Crystal  Symmetry  Case  Method  Remark  Result  experiment
hexagonal silica (SiO2)  P6222  -  SCAN  -  calculated smallest direct gap 6.427 eV  SiO2 (P42/mnm): optical gap = 8.75 eV (single crystal, 290 K, optical absorption threshold)
Mo6PtAl  Pm-3  -3% uniaxial strain along [110]  PET-OMat-S (machine-learned potential)  -  strain energy 9.587 meV atom⁻¹; uniaxial stress σ (positive in tension) -6.668 GPa  -
tetragonal cobalt(II) oxide (CoO)  I-4m2  -  PBE  -  largest local spin magnetic moment μ_spin 2.177 μ_B  CoO (Fm-3m): ordered moment = 3.8 μB (for Co, bulk)
Sb3GaSe4Te2  -  2D sheet  PBE  doubtful: the k-points may have missed a band edge, or a crossing of bands  E_vac − E_VBM 5.1 eV  -
rhombohedral ordered Cd0.4Zn0.6Se0.2Te0.8  R3m  -  Stillinger-Weber (force field)  -  C44 19.28 GPa; Poisson's ratio (Voigt–Reuss–Hill average) 0.310; longitudinal sound velocity v_l (polycrystalline) 3.715 km s⁻¹; v_t (polycrystal) 1.951 km s⁻¹; Θ_D (elastic) 210.7 K  -
monoclinic Ru2NiCu  Cm  -  LDA  -  formation energy 0.2 eV atom⁻¹  -
hexagonal MoTaS2Se2  P-6m2  -  PBE+D3(BJ)  -  ρ_calc 7.183 g/cm^3; mean distance to the closest neighbouring atom 2.500 Å; lattice parameter a 3.285 Å; lattice constant c 12.35 Å; mean distance between the tantalum site and the 6 closest atoms 2.569 Å  -
cubic InB3N4  P-43m  -  rSCAN  -  average volume per atom 8 Å3/atom  -
B2 MgAg  Pm-3m  +1.5% biaxial strain in the (111) plane, other dimensions held  PBEsol  -  mean distance to the closest neighbouring atom 2.843 Å; minimum first-shell distance around Mg 2.843 Å; longest Mg–neighbour distance in the first coordination sphere 2.881 Å  -
tetragonal Cd3Al  P4/mmm  -  PET-OMAD-S (machine-learned potential)  -  average volume per atom 20 Å3/atom  -
orthorhombic ordered Ge0.5SiSn0.5C  Imm2  external pressure of 9 GPa  PBEsol  -  average volume per atom 14 Å3/atom  -
tetragonal TaSiAs  P4/nmm  biaxial ε_∥ = +0.5%, (001) plane  PBEsol  -  out-of-plane strain normal to (001) -0.259 %  -
orthorhombic tantalum pentoxide (Ta2O5)  Pmmn  biaxial ε_∥ = +1.5%, (001) plane  vdW-DF  -  calculated electronic band gap 2.1 eV  Ta2O5 (phase not stated): band gap = 4.0 eV (n-type)
GeSiO4  Cmmm  on the lattice of HfSiO4  GW (G₀W₀@PBE)  -  calculated smallest direct gap 2.318 eV  -
tetragonal nickel oxide (NiO)  P42/mmc  ε_[100] = +1%, uniaxial  PBEsol  -  lattice constant c 4.943 Å; ρ_calc 6.428 g/cm^3; mean distance to the closest neighbouring atom 1.864 Å; minimum first-shell distance around Ni 1.862 Å; longest Ni–neighbour distance in the first coordination sphere 1.869 Å; mean lateral strain ε_lat -0.234 %  unstrained NiO (cubic, Fm-3m): density = 6.67 g/cm³ (298 K)
HfWCo  Fmmm  +1.5% biaxial strain in the (100) plane, other dimensions held  PBEsol  doubtful  strain energy 10.85 meV atom⁻¹  -
tetragonal InBSb2  P-4m2  biaxial ε_∥ = +1%, (001) plane  r2SCAN  -  average volume per atom 26 Å3/atom  -
cubic ordered InAs0.25P0.75  P-43m  -  RPBE  -  average volume per atom 28 Å3/atom  -
Co2PtPd  Pmmm  -1.5% biaxial strain in the (001) plane  PET-OMat-S (machine-learned potential)  -  average volume per atom 13 Å3/atom  -
θ-TaN  P-6m2  -  PBEsol  -  ρ_calc 15.23 g/cm^3; mean distance to the closest neighbouring atom 2.216 Å; lattice parameter a 2.924 Å; lattice constant c 2.871 Å; mean distance between the tantalum site and the 6 closest atoms 2.216 Å  a = 2.936, c = 2.885 Å (B_h); TaN (ε, hexagonal B35): density = 14.3 g/cm³
tetragonal FeRu3Zn2Pb2  I4mm  -  MACE-MPA-0 (machine-learned potential)  without LO-TO splitting  highest optical phonon frequency at Γ 190 cm-1  -
monoclinic CPb3  Pm  -  PBEsol  -  ρ_calc 9.214 g/cm^3; mean distance to the closest neighbouring atom 2.482 Å; lattice parameter a 7.989 Å; cell length b 3.529 Å; lattice constant c 12.16 Å; conventional unit-cell parameter β 92.24 degrees  -
Pb2ZrSnO6  P4mm  -  r2SCAN  -  calculated smallest direct gap 3.030 eV  -
tetragonal barium iron tantalate (Ba2FeTaO6)  P4/mmm  shear strain of +4.5% between the [001] and [110] directions  LDA+U  -  density of states within about 0.2 eV of the Fermi energy 0.045 states/eV per atom; spin polarization around the Fermi energy 25.80 %; largest local spin magnetic moment μ_spin 4.136 μ_B  -
monoclinic Mo3Mn3Sn2  Pm  -  MACE-MPA-0 (machine-learned potential)  -  lowest optical phonon frequency at Γ (imaginary shown as negative) 76.12 cm-1  -
rhombohedral Cr4PbO8  R-3m  -  PBE+U  -  average volume per atom 14 Å3/atom  -
rhombohedral Ba2LaRuO6  R-3  -  r2SCAN  -  average volume per atom 16 Å3/atom  Ba2LaRuO6 (P-1): volume = 15.59 Å³/atom (diffraction)
NaLaZr2O6  Imm2  +2.4% biaxial strain in the (001) plane  PBEsol  -  average volume per atom 14 Å3/atom  -
IrSn2  Fm-3m  at 2 GPa  SCAN  -  average volume per atom 21 Å3/atom  IrSn2 (Fm-3m) at ambient pressure: volume = 21.22 Å³/atom (diffraction)
rhombohedral B2Al3P4As  R3m  -  r2SCAN  -  directionally averaged hole effective mass (harmonic mean) 0.363 m0  -
cubic RuSi2  Fm-3m  same cell size and shape as NiSi2  PW91  -  density of states within about 0.2 eV of the Fermi energy 0.621 states/eV per atom; Fermi velocity averaged over the Fermi surface 6.281 10⁵ m/s  -
trigonal Al2NP  P3m1  shear strain of +4.5% between the [0001] and [1-100] directions  r2SCAN  -  mean distance to the closest neighbouring atom 2.018 Å; minimum first-shell distance around P 2.235 Å; longest P–neighbour distance in the first coordination sphere 2.358 Å  -